Calculations on Pb8SSe4Te3 in No. 156 with GLLB-SC yield a harmonic average of the effective mass of holes over crystal directions of 0.971 m_0.
Calculations on MgCr2O4 in No. 141 ((001) biaxial strain, ε = +3%) with r2SCAN meta-GGA yield a harmonic average of the effective mass of holes over crystal directions of 2.201 m_0, a max. atomic spin moment ms of 2.840 Bohr magnetons, a strain energy of 12.61 meV per atom and a half-trace of the in-plane stress tensor (compression negative) of 6.431 GPa. As measured, unstrained MgCr2O4 (I41/amd) has an ordered moment of 2.08 μB (for Cr, neutron diffraction).
With PBEsol+D3(BJ), we obtain for Ga2AlAs3 in No. 156 (+2.4% (0001) biaxial strain, out-of-plane dimension fixed) a harmonic average of the effective mass of holes over crystal directions of 0.161 m_0.
Calculations on YAH (YAlO3) (-2.4% strain applied along the [1-100] axis) with GGA-PBEsol yield a harmonic average of the effective mass of holes over crystal directions of 1.174 m_0, a strain energy of 3.890 meV per atom and an axial stress under uniaxial loading (tensile positive) of -4.320 GPa.
Calculations on In2GaAlS6 in P-6m2 with GGA-PBEsol yield a harmonic average of the effective mass of holes over crystal directions of 0.796 m_0.
With r2SCAN meta-GGA, we obtain for Pb3ZrTi2O9 in No. 6 (-1% strain applied along the [010] axis) (remark: doubtful) a harmonic average of the effective mass of holes over crystal directions of 0.565 m_0.
Calculations on Y2TaNbO8 in No. 5 ((001) biaxial strain, ε = -1%) with GGA-PBEsol yield a harmonic average of the effective mass of holes over crystal directions of 1.775 m_0, a strain energy of 2.072 meV per atom and a half-trace of the in-plane stress tensor (compression negative) of -2.525 GPa.
Calculations on CsBiF4 in No. 166 with r2SCAN meta-GGA yield a harmonic average of the effective mass of holes over crystal directions of 1.911 m_0.